Simulation summary

We ran r2SCAN meta-GGA on SrAu3In3 (Pmmn) and found that its Im ε_inter at ħω = 3 eV is 11 and its Im ε_inter at ħω = 5 eV is 4.2.
We ran r2SCAN+rVV10 shifted to the HSE06 gap on BN (P-6m2) and found that its long-wavelength refractive index is 1.94, its electronic contribution to the dielectric constant is 3.76, its 589 nm refractive index is 1.98, its long-wavelength refractive-index anisotropy is 0.369, its birefringence value (Δn) at λ = 589 nm is 0.398 and its Abbe number Vd is 35. In experiments on BN (F-43m), the electronic permittivity is 4.46. In experiments on BN (cubic, F-43m), the refractive index is 2.12. In experiments on BN (hexagonal layered (hBN), P63/mmc), the size of the birefringence is 0.9 (single crystal, at 250 nm, optically negative, imaging spectroscopic ellipsometry).